1. MgB₂Br₈ [P3̄m1, trigonal], at p = 2 GPa: PET-OMat-S+D3(BJ) (machine-learned potential) mean atomic volume 25 Å³ per atom
2. wolframite-type scandium niobate [P2/c, monoclinic], under biaxial strain of -2% in the (001) plane: DFT-r2SCAN first-shell O bond distance (max.) 2.159 Å, strain perpendicular to the (001) plane 1.670 %
3. In₈Te₂Se₅S, 2D sheet: PBE+rVV10L electron affinity χ 4.2 eV
4. NaCl-type indium(III) antimonide: DFT-r2SCAN calculated density 6.965 g cm⁻³, average nearest-neighbor distance 3.044 Å, unit-cell parameter a 6.088 Å, closest interatomic contact involving indium 3.044 Å [experiment: InSb (zincblende, F-43m): density = 5.7751 g/cm³ (300 K)]
5. B₅N₄P [R3m, rhombohedral]: PET-MAD-S 1.6 (machine-learned potential) Voigt–Reuss–Hill shear modulus 260.9 GPa, Young's modulus E in the Hill approximation 603.3 GPa, c11 590.6 GPa, c12 103.2 GPa, c13 112.6 GPa, c33 828.4 GPa
6. InAlPSb [Pmm2], +1.5% shear strain between [010] and [100]: GW (G₀W₀@PBE) calculated Eg^dir 0.578 eV
7. TlSe-type KInS2 [I4/mcm]: DFT-PBEsol softest optical mode frequency at q = 0 (negative if unstable) 74.81 1/cm, ε∞ (isotropic average) 5.149, static refractive index n(0) averaged over directions 2.269, signed birefringence (nε − nω) 0.323
8. germanium carbide [P3m1, trigonal]: PBEsol+D3(BJ) calculated Eg^dir 3.229 eV
9. CoLi₆As₂ [P6̄2m, hexagonal]: DFT-PBEsol net spin moment 0.1 μB/atom
10. RbO₄Cl [Cmcm, orthorhombic]: MACE-MPA-0 (machine-learned potential) mean atomic volume 21 Å³ per atom [experiment: RbO4Cl (Pnma): volume = 16.82 Å³/atom (diffraction)]
11. BaPbHf2O6 [Pmm2], +0.8% uniaxial strain along [001]: DFT-PBE mean atomic volume 15 Å³ per atom
12. Mn3Co3GaSn [P4mm]: SevenNet-l3i5 (machine-learned potential) c44 124.9 GPa
13. AlSb [Cmcm], +3% uniaxial strain along [010], other dimensions held: DFT-PBE softest optical mode frequency at q = 0 (negative if unstable) 66.18 1/cm
14. Li₂Ta [Cmmm, orthorhombic]: DFT-PBEsol formation enthalpy 0.5 eV/atom
15. TlSr [Pm3̄m, cubic], under biaxial strain of +1.2% in the (001) plane: DFT-PBE calculated band-gap energy 0.0 eV
16. CuBaF₄ [Cmc2₁, orthorhombic], under biaxial strain of +3% in the (001) plane: PBE+D3(BJ) max. atomic spin moment ms 0.826 μB
17. cadmium tin arsenide [P4̄m2, tetragonal]: DFT (LDA) mean atomic volume 27 Å³ per atom
18. NiCo₂Al [P2₁/m, monoclinic], at the lattice parameters of IrCo₂Ni: DFT-PBEsol N(E) within ~0.2 eV of EF 0.914 states/eV per atom, degree of spin polarisation around EF -40.07 %, max. atomic spin moment ms 1.364 μB
19. NiPdPtRu [Pmmm, orthorhombic]: RPBE N(E) within ~0.2 eV of EF 1.497 states/eV per atom, average Fermi velocity 3.033 10⁵ m/s
20. nickel titanium [P6̄m2, hexagonal], at p = 7.5 GPa: PET-OMat-S (machine-learned potential) mean atomic volume 13 Å³ per atom [experiment: TiNi (P21/m) at ambient pressure: volume = 13.64 Å³/atom (diffraction)]
21. ZrTiI8 [C2], -0.5% biaxial strain in the (100) plane: r2SCAN+D3(BJ) calculated Eg^dir 1.347 eV
22. Sc5YN6 [C2/m], +3% uniaxial strain along [100]: DFT-PBEsol mean atomic volume 12 Å³ per atom
23. MoTaSe₄ [P6̄m2, hexagonal]: rev-vdW-DF2 (remark: doubtful: it includes the strain energy of another functional's geometry) formation enthalpy -0.7 eV/atom
24. Cr₃MoO₈ [Cmmm, orthorhombic], at p = 6 GPa: DFT-PBEsol N(E) within ~0.4 eV of EF 0.366 states/eV per atom, degree of spin polarisation around EF 73.06 %, max. atomic spin moment ms 2.479 μB